Calculated properties

compound, symmetry, system, functional, remark, result, observed
Al4PAsSb2, P-4m2, -, r2SCAN meta-GGA, -, mean electron effective mass 0.22 m_e, -
ZrAl2 intermetallic, P6/mmm, -4.5% uniaxial strain along [1-100], r2SCAN meta-GGA, -, lowest optical phonon at the zone centre (negative if imaginary) 148.4 cm⁻¹, -
yttrium platinum telluride (Y2Pt2Te), P-6m2, -, GGA-PBEsol, doubtful: two programs disagree under PBEsol, "resistivity times mean free path, ρλ (along c) 22.58 10⁻¹⁶ Ω m²", -
YMgPd6 intermetallic, P4/mmm, -, GGA-PBEsol, -, elastic constant C33 184.4 GPa; elastic constant C44 78.34 GPa; Poisson's ratio (Hill average) 0.345; longitudinal speed of sound in a polycrystal 4.682 km/s; transverse speed of sound in a polycrystal 2.278 km/s; elastic Debye temperature 303.6 K, -
NiCo3 intermetallic, Pmmm, -, GGA-PBEsol, without LO-TO splitting, highest zone-center phonon frequency 273 cm-1, -
Pd3Au intermetallic, Pmm2, -, r2SCAN meta-GGA, -, volume 15.6 Å³/atom, -
rhombohedral perovskite CsGeBr3, -, -, r2SCAN meta-GGA, without LO-TO splitting, highest zone-center phonon frequency 169 cm-1, "highest zone-centre phonon 160 cm⁻¹ (powder, unpolarised Raman)"
Heusler MnFe2Si, -, -0.8% biaxial strain in the (110) plane, PET-OMat-S (machine-learned potential), -, lowest optical phonon at the zone centre (negative if imaginary) 270.6 cm⁻¹, -
Ge3Sn3S2Se4, P-3m1, -, GGA-PBEsol, without LO-TO splitting, highest zone-center phonon frequency 235 cm-1, -
GeTiO4, P2_1/c, on the lattice of GeSiO4, PBEsol0+SOC, -, calculated smallest direct gap 4.640 eV, -
Zr3Ir2In3 intermetallic, P-62m, -, SevenNet-l3i5 (machine-learned potential), -, formation energy -0.60 eV/atom, -
B2PAs, Pmc2_1, -1.2% biaxial strain in the (001) plane, GGA-PBEsol, -, "energy relative to the unstrained cell 4.942 meV/atom; mean in-plane stress, positive in tension -5.408 GPa", -
CeOHI, R-3m, -, TASK, -, hole mass (harmonic mean over directions) 1.387 m_e, -
Rh2In2Sn intermetallic, P-3m1, -1.5% biaxial strain in the (0001) plane, SevenNet-l3i5 (machine-learned potential), -, "energy relative to the unstrained cell 3.770 meV/atom; mean in-plane stress, positive in tension -1.994 GPa", -
zinc phosphide (ZnP2), Pna2_1, -, DFT-LDA, -, mean electron effective mass 0.48 m_e, -
barium yttrium oxide (Ba2Y2O5), C2/m, -4.5% uniaxial strain along [100], r2SCAN meta-GGA, -, lattice constant a 11.79 Å; lattice constant b 4.374 Å; lattice constant c 7.041 Å; density 5.765 g/cm³; mean distance to the nearest neighbour 2.335 Å; shortest distance from Ba to its first shell of neighbours 2.607 Å, -